Calculated properties

Task: estimate the r²SCAN+rVV10 result for ScSiTe in P-6m2, no. 187.
Answer: volume 23.6 Å³/atom

Task: estimate the r2SCAN result for LaCoN3 in C2/m, no. 12.
Answer: volume 15.7 Å³/atom

Task: estimate the r2SCAN result for TiTc2Si6 in I4/mmm, no. 139.
Answer: volume 13.1 Å³/atom

Task: estimate the r2SCAN result for NaAuAs2I8 in C2, no. 5.
Answer: volume 40.0 Å³/atom

Q: What does r²SCAN+rVV10 give for Ga2CrS4 in C2/m, no. 12?
A: The volume is 20.1 Å³/atom.

When CdS (P63mc) is measured, the volume is 25.12 Å³/atom (diffraction).
Q: What does r2SCAN give for wurtzite cadmium monosulfide?
A: The volume is 25.4 Å³/atom.

Task: estimate the r2SCAN result for LuPd2Au in I4/mmm.
Answer: volume 17.3 Å³/atom

Task: estimate the r²SCAN+rVV10 result for K2TiTe2Se in Cmc21, no. 36.
Answer: volume 35.2 Å³/atom